Calculated properties

m-ZrO2 (001) slab in vacuum (P21/c, 6 cation layers), clean surface; PBEsol on r²SCAN+rVV10 geometries (remark: not checked against measurements); surface energy (mean of both faces) 1.55 J/m2; energy relative to the bulk monoclinic (P21/c) phase 432.0 meV per cation; magnitude of the difference between its faces' vacuum levels 0.00 eV
free-standing wz-ZnO(0001) (bulk space group P6_3mc, thickness of 4 cation layers), 2×2 slab model with a 36 Å² cross section, F⁻/H⁺ added to the positive/negative side, 2 per side; r²SCAN on r²SCAN+rVV10 geometries (remark: not checked against measurements); surface energy (mean of both faces, relative to the crystal and free HF at 0 K) 0.32 J/m2; energy relative to the bulk wurtzite (P63mc) phase and free HF at 0 K 89.5 meV per cation
CuAl2 [I4/mcm], (310) surface, outer planes as cut: Al/Al/Cu2/Al at depths of 0.0/0.1/0.4/0.6 Å, axes: 6.0 × 6.0 × 4.9 Å; r²SCAN+rVV10//rev-vdW-DF2 (remark: not checked against measurements; in this method the crystal is unstable against its neighbouring phases); surface energy 1.53 J/m2
m-HfO2 (-111) slab in vacuum (P21/c, 5 cation layers), surface loading of 1 HCl for every 44 Å² of each face; one-shot HSE06 on r²SCAN+rVV10 orbitals and geometries (remark: not checked against measurements); surface energy (mean of both faces, relative to the crystal and free HCl at 0 K) 0.46 J/m2; energy relative to the bulk monoclinic (P21/c) phase and free HCl at 0 K 125.0 meV per cation; energy change from the bare film (per HCl taken up, negative if favorable) -1.823 eV
a free-standing (010) film of 4 cation layers cut from polar orthorhombic (Pca21) Hf0.5Zr0.5O2, polar axis c, Hf and Zr in alternate planes, in-plane lattice relaxed, with areas as cut, bare; r²SCAN on r²SCAN+rVV10 geometries (remark: not checked against measurements); surface energy (mean of both faces) 1.91 J/m2; energy relative to the bulk monoclinic (P21/c) phase 846.0 meV per cation; energy of the crystal that it was cut from relative to the bulk monoclinic (P21/c) phase 54.6 meV per cation; magnitude of the difference between its faces' vacuum levels 0.00 eV
HfSi [Pnma], (011) surface, outer planes as cut: Hf2/Hf2/Si2/Si2 at depths of 0.0/0.8/1.6/2.2 Å, axes: 6.9 × 3.8 × 5.2 Å; rev-vdW-DF2 (remark: not checked against measurements); surface energy (at mid-range chemical potentials) 2.96 J/m2; surface energy (Si-poor limit) 2.68 J/m2; surface energy (Si-rich limit) 3.25 J/m2
free-standing fluorite-type CeO2 (Fm-3m) nanosheet with (110) faces and 8 cation layers, surface loading of 4 H2O for every 42 Å² of each face; r²SCAN+rVV10 (remark: this method missed its lab check); surface energy (mean of both faces, relative to the crystal and free H2O at 0 K) -0.24 J/m2; energy change from the bare film (per H2O taken up, negative if favorable) -1.086 eV
freestanding corundum-type Al2O3 (α phase, R-3c) nanosheet with (01-12) faces and a thickness of 8 cation layers, both surfaces with 1 × (2 F in place of one O) per 24 Å² cell each, indexed to a 4.8 Å × 4.8 Å × 13.0 Å cell; PBEsol on r²SCAN+rVV10 geometries (remark: not checked against measurements); surface energy (mean of both faces, relative to the crystal and free HF and H2O at 0 K) 0.65 J/m2; energy relative to the bulk α (corundum, R-3c) phase and free HF and H2O at 0 K 123.5 meV per cation; energy change from the bare film (per O replaced by 2 F, taking up HF and giving off H2O, negative if favorable) -1.795 eV; magnitude of the difference between its faces' vacuum levels 0.01 eV
Rh2Si (001) [No. 62], outer planes as cut: Si/Rh/Rh/Si at depths of 0.0/0.3/1.3/1.6 Å, axes: 5.5 × 3.9 × 7.4 Å; RPBE//rev-vdW-DF2 (remark: not checked against measurements); surface energy (at mid-range chemical potentials) 1.90 J/m2
freestanding Ga2O3 membrane with (010) faces and 10 cation layers, taken from the β polymorph (C2/m), indexing cell: 12.2 × 3.0 × 5.8 Å, adsorbates: none; r²SCAN on r²SCAN+rVV10 geometries (remark: not checked against measurements); surface energy (mean of both faces) 1.53 J/m2; energy relative to the bulk β (C2/m) phase 329.6 meV per cation; magnitude of the difference between its faces' vacuum levels 0.00 eV
molybdenum disilicide (MoSi2), (530) slab, C11b structure, unreconstructed, vicinal to (110); RPBE on rescaled PBEsol geometries (remark: not checked against measurements); surface energy 2.18 J/m2
Mo [Im-3m], (901) surface, unreconstructed, vicinal to (100); LDA on rescaled PBEsol geometries (remark: not checked against measurements); surface energy 3.69 J/m2 [measured: Mo (Im-3m): mean surface energy = 3 J/m²]
unsupported 3-cation-layer slab model of the brookite TiO2 (100) surface, indexing cell: 9.2 × 5.4 × 5.1 Å, adsorbates: none; LDA on r²SCAN+rVV10 geometries (remark: not checked against measurements); surface energy (mean of both faces) 1.20 J/m2; magnitude of the difference between its faces' vacuum levels 0.17 eV
free-standing rock-salt (Fm-3m) AlN(100) slab with 6 cation layers, clean surface; r²SCAN+rVV10 (remark: not checked against measurements); surface energy (mean of both faces) 1.81 J/m2; energy relative to the bulk wurtzite (P63mc) phase 595.3 meV per cation; energy of the crystal that it was cut from relative to the bulk wurtzite (P63mc) phase 289.1 meV per cation; magnitude of the difference between its faces' vacuum levels 0.01 eV